Formula  Symmetry  System  Theory  Remark  Result  experiment
β-ferrous sulphate  -  -  RPBE  -  spin magnetic moment of Fe 3.32 μB  FeSO4 (orthorhombic, Cmcm): ordered moment = 4.1 μB (for Fe, 4.2 K)
chalcopyrite copper iron disulfide  -  -  BLYP  -  spin magnetic moment of Fe 3.03 μB  ordered moment = 3.8 μB (chalcopyrite, for Fe)
cementite (triiron carbide)  Pnma  -  LAK  -  spin magnetic moment of Fe 2.79 μB  -
marcasite-type iron diselenide  -  -  BEEF-vdW  -  spin magnetic moment of Fe 0.00 μB  -
Fe4O5  Cmcm  -  HSE06+D3  D3 may have made this false  spin magnetic moment of Fe 3.88 μB; spin magnetic moment of O 0.20 μB  -
theta-Fe4Al13  -  -  vdW-DF-cx  -  spin magnetic moment of Fe 0.00 μB  -
orthorhombic LuFeO3  -  on the r2SCAN+U structure  PBEsol with its own U and V  -  spin magnetic moment of Fe 3.88 μB  LuFeO3 (P63cm): ordered moment = 2.84 μB (for Fe, at 6 K, by neutron diffraction, on a bulk sol-gel sample)
FeSb2O4  P42/mbc  -  r2SCAN0  -  spin magnetic moment of Fe 3.50 μB  ordered moment = 3.8 μB (for Fe, 4.2 K)
K2FeGe3Se8  P21  -  r2SCAN+D3  D3 may have made this false  spin magnetic moment of Fe 3.31 μB  -
Fe2VSn  Fm-3m  -  vdW-DF2  -  spin magnetic moment of Fe 1.57 μB; spin magnetic moment of V 0.00 μB  -
cadmium iron oxide spinel ferrite  -  -  PBE  -  spin magnetic moment of Fe 3.63 μB  -
barringerite (diiron phosphide)  -  -  r2SCAN+rVV10  -  spin magnetic moment of Fe 2.44 μB  ordered moment = 1.7 μB (single crystal, for Fe, 77 K, polarized neutron diffraction at liquid-nitrogen temperature)
magnetite (Fe3O4)  Fd-3m  -  r2SCANh  -  spin magnetic moment of Fe 3.88 μB  ordered moment = 3.82 μB (for Fe, A site, polarized neutron diffraction)
orthoferrite TbFeO3  -  -  PBE  4f moments left out  spin magnetic moment of Fe 3.54 μB  ordered moment = 4.8 μB (for Fe, 97 K)
FeTe2O5Br  P21/c  -  LAK  -  spin magnetic moment of Fe 3.92 μB  ordered moment = 4.02 μB (single crystal, for Fe, amplitude of incommensurate modulated moment, combined 1.8 K and 5 K data, neutron diffraction)
orthorhombic lanthanum orthoferrite  -  -  r²SCAN  -  spin magnetic moment of Fe 3.82 μB  ordered moment = 4.4 μB (for Fe, at 110 K, by neutron diffraction, on a polycrystal)
BaFeF4  Cmc21  -  r2SCAN+D3  -  spin magnetic moment of Fe 3.36 μB  ordered moment = 4.1 μB (for Fe, 4.2 K)
schreibersite (triiron phosphide)  -  -  HSE06+D3  -  spin magnetic moment of Fe 3.02 μB  ordered moment = 1.83 μB (for Fe, neutron diffraction)
hexagonal FeGe  P6/mmm  -  PBE+D3  -  spin magnetic moment of Fe 1.44 μB  ordered moment = 1.7 μB (hexagonal, for Fe, neutron diffraction)
cubanite (CuFe2S3)  Pnma  -  r2SCANh  -  spin magnetic moment of Fe 3.46 μB  ordered moment = 3.2 μB (for Fe, roughly)
BaFe2Se3  Pnma  -  vdW-DF2  -  spin magnetic moment of Fe 2.94 μB  ordered moment = 2.8 μB (orthorhombic Pnma, powder, for Fe, neutron scattering)
inverse spinel ferrous orthotitanate  Imma  -  vdW-DF3-opt2  -  spin magnetic moment of Fe 3.12 μB  Fe2TiO4 (phase not stated): ordered moment = 4.2 μB (for Fe, 4.2 K)
D03 Fe3Ga  Fm-3m  -  PBE0  -  spin magnetic moment of Fe 3.26 μB  ordered moment = 1.7 μB (for Fe)
B27 iron monoboride  -  -  PBE  -  spin magnetic moment of Fe 1.20 μB  ordered moment = 1.1 μB (for Fe, 4 K, magnetisation)
Fe2Ge3  P-4c2  -  optB88-vdW  -  spin magnetic moment of Fe 0.00 μB  -
iron(III) selenite  P63/m  -  vdW-DF3-opt2  -  spin magnetic moment of Fe 3.61 μB  -
strontium iron arsenide  I4/mmm  -  BEEF-vdW  -  spin magnetic moment of Fe 2.33 μB  ordered moment = 0.94 μB (for Fe)
LaFe4Sb12  Im-3  -  r2SCANh  -  spin magnetic moment of Fe 1.97 μB  -
LuFe2O4  R-3m  -  rVV10  -  spin magnetic moment of Fe 3.33 μB  -
inverse Heusler Fe2CoSi  F-43m  -  MS2  -  spin magnetic moment of Fe 2.62 μB; spin magnetic moment of Co 1.17 μB  -
beta-sodium ferrite  -  -  HSE06  -  spin magnetic moment of Fe 3.74 μB  ordered moment = 4.2 μB (β, for Fe, 290 K)
ferberite (iron(II) tungstate)  P2/c  on the r2SCAN+U structure  r2SCAN with its own U and V  -  spin magnetic moment of Fe 3.50 μB  ordered moment = 4.75 μB (for Fe, at 30 K, by neutron diffraction, on a powder)